Calculated properties

formula	space group	case	functional	remark	result	measured
orthorhombic Bi₃InO₆	Cmc2₁	(110)-oriented surface	r²SCAN	-	surface energy 0.3 J m⁻²	-
orthorhombic Mg₂AlAsN₄	Pmn2₁	-	r²SCAN	-	effective mass of electrons 0.31 m₀	-
orthorhombic CaPtZn₂	Cmcm	neutral calcium vacancy	r²SCAN	-	total magnetic moment change ΔM upon vacancy formation 0.00 μ_B	-
reidite (zirconium silicate)	I4₁/a	(001)-oriented surface	r²SCAN	-	ionisation energy 7.7 eV	-
monoclinic Lu₂ZrO₅	C2/c	-	r²SCAN	-	mean atomic volume 14 Å³/atom	-
cubic Ba₁₆O₁₅F	Im3̄m	-	r²SCAN0	-	mean atomic volume 21 Å³/atom	-
tetragonal La₂O	P4/mmm	(001)-oriented surface	r²SCAN	on the LaO side of (001), with the saddle 0.03 eV below the gas	dissociative adsorption barrier of gas-phase NH₃ (r2SCAN) 0.00 eV	-
orthorhombic Li₂FeI₄	Pnma	-	r²SCAN+rVV10	-	net spin moment 0.0 Bohr magnetons per atom	-
chalcostibite-type copper antimony diselenide	-	-	HSE06	-	calculated VBM–CBM gap 1.2 eV	optical gap 1.05 eV (orthorhombic, single crystal, solvothermally grown)
monoclinic La₂₄In₇AlO₄₈	Cm	-	r²SCANh	-	mean atomic volume 16 Å³/atom	-
orthorhombic YTh₅	Cmmm	(131)-oriented surface	RPBE	on (131), next to Th and Y, at a higher saddle than the lowest, with the bond at 1.31 Å	transition-state energy E_TS for dissociative adsorption of CO₂ with the RPBE functional -1.49 eV	-
tetragonal rubidium tetraperoxotantalate	I4̄2m	-	r²SCAN+rVV10	-	crystal elongation from the Wulff construction 1; Wulff shape flatness 1.09; area fraction of the dominant facet family in the Wulff shape 54 %; weighted surface energy of the Wulff shape 0.46 J m⁻²; formation energy of a 5 nm nanoparticle -1.556 eV atom⁻¹; ECS sphericity 0.94	-
rhombohedral TlAsO₃	R3̄	-	r²SCAN+rVV10	-	B_0 43 GPa	-
monoclinic Hf₂Zr₂N₃	C2/m	-	r²SCAN	-	crystal elongation from the Wulff construction 1.03; Wulff shape flatness 1.03; area fraction of the dominant facet family in the Wulff shape 64 %; weighted surface energy of the Wulff shape 1.71 J m⁻²; formation energy of a 5 nm nanoparticle -1.476 eV atom⁻¹; ECS sphericity 0.83	-
orthorhombic yttrium scandate	Pnma	-	the study of doping limits (r²SCAN, against HSE06's band edges)	-	n-type pinning energy below the CBM 0.70 eV	-
chalcopyrite lithium gallium telluride	-	(110)-oriented surface	r²SCAN+rVV10	about 0.3 eV less on a face of like energy	depth of the conduction band minimum below the vacuum level in semilocal DFT 3.63 eV; ionisation potential from a semi-local functional 5.66 eV	-
monoclinic AgCd₂AlSe₂S₂	Cm	-	r²SCAN+rVV10	-	net spin moment 0.0 Bohr magnetons per atom	-
Ag2BiO3	Pnn2	neutral O vacancy, O-rich	r²SCAN	-	E_f 0.8 eV	-
tetragonal KLaSe₄	P4/nbm	-	r²SCAN	-	theoretical density 4.69 g/cm³; energy relative to competing phases -4 meV atom⁻¹; crystal binding energy relative to isolated atoms 3.90 eV atom⁻¹	-
orthorhombic Ca₃Au₂Bi₂	Cmmm	-	r²SCAN+rVV10	-	net spin moment 0.0 Bohr magnetons per atom	-
trigonal ZnGa₃ON₃	P3m1	-	a hybrid's calculation of manganese's light (HSE06 ΔSCF on r²SCAN+U's structure, scaled to measurement)	-	emission energy E_em of Mn²⁺ 2.292 eV	-
hexagonal Hf₂Al₃C₄	P6₃/mmc	-	r²SCAN	-	shear elastic modulus 169 GPa; Young's modulus (Y) 398 GPa	-
calcium ferrite-type CaAl₂O₄	Pnma	oxygen vacancy	the study of a defect (r²SCAN, against HSE06's band edges)	-	energy to form one oxygen vacancy in the most reducing (O-poor) limit, with the Fermi level at the centre of the band gap 0.65 eV	-
monoclinic Ba₂O(OH)₂	C2/m	-	HSE06	-	calculated minimum direct band gap 4.64 eV	-